According to DFT-r2SCAN, orthorhombic Nb1 O4 Y1 (space group Cmmm) has an atomic volume of 13.3 Å3/atom. In experiments on Nb1 O4 Y1 (C2/c), the volume is 12.36 Å³/atom (diffraction).
According to DFT-PBE, monoclinic Ge3 Ni3 Pd1 Si1 (space group Pm) (shear strain of +2.25% between the [001] and [010] directions) has a mean density of states in a window of roughly ±0.2 eV centred on E$_{F}$ of 0.310 states/eV per atom.
According to HSE06@PBE, NaInCl4 (space group R-3m) has a theoretical energy gap of 2.96 eV.
At the DFT-PBEsol level, InAlO3 (space group R-3c) (remark: doubtful) shows a signed birefringence (n$_{ε}$ − n$_{ω}$) of -0.031.
According to DFT-PBEsol, CoPt2Fe (space group I-4m2) has an E$_{f}$ of -0.12 eV per atom.
According to revTPSS, rhombohedral C4 Nb1 Zr3 (space group R$\bar{3}$m) (under biaxial strain of -2% in the (0001) plane) has a theoretical energy gap of 0.00 eV.
At the PET-OMAD-S (machine-learned potential) level, monoclinic Ge2 Nb1 Si2 Ti1 (space group C2) (shear strain of +1.5% between the [010] and [100] directions) shows an energy relative to the unstrained structure of 1.069 meV/atom and a τ$_{shear}$ of 1.521 GPa.
At the DFT-PBE level, monoclinic Mg2 S1 Te1 (space group Cm) shows a ρ of 3.066 g cm⁻³, an average distance from each atom to its closest neighbor of 2.563 Å, a lattice parameter a of 15.81 Å, a lattice parameter b of 4.337 Å, a cell length c of 7.457 Å and an angle β between the conventional lattice vectors a and c of 118.1 deg.
According to PBE+rVV10L, a 2D sheet of Mo2 S1 Se3 (uniaxially strained in-plane by +2%, normal to a shortest lattice vector, remaining dimensions unchanged) has an energy relative to the unstrained structure of 4.243 meV/atom and a 2D uniaxial stress σ (positive in tension) of 2.212 N/m.
According to revTPSS, monoclinic Al5 Cu1 Ni2 Ru2 (space group P2/m) (+2.4% strain along [001], no Poisson relaxation) has a mean density of states in a window of roughly ±0.2 eV centred on E$_{F}$ of 0.339 states/eV per atom.
At the DFT-r2SCAN level, orthorhombic O8 Ti3 Zr1 (space group C222) (shear strain of +1.2% between the [100] and [010] directions) (remark: doubtful: the cells may differ in a second way, such as a distortion that only some of them made, so their differences needn't come from the stated change) shows an electron effective mass of 0.75 m₀.
According to DFT-PBEsol, cubic Gd1 Pd3 (space group Pm$\bar{3}$m) has a total magnetic moment per atom of 1.78 Bohr magnetons per atom. As measured, it has a saturation moment per atom of 1.75 μB (cubic AuCu3 type, 1.8 K, isothermal magnetisation).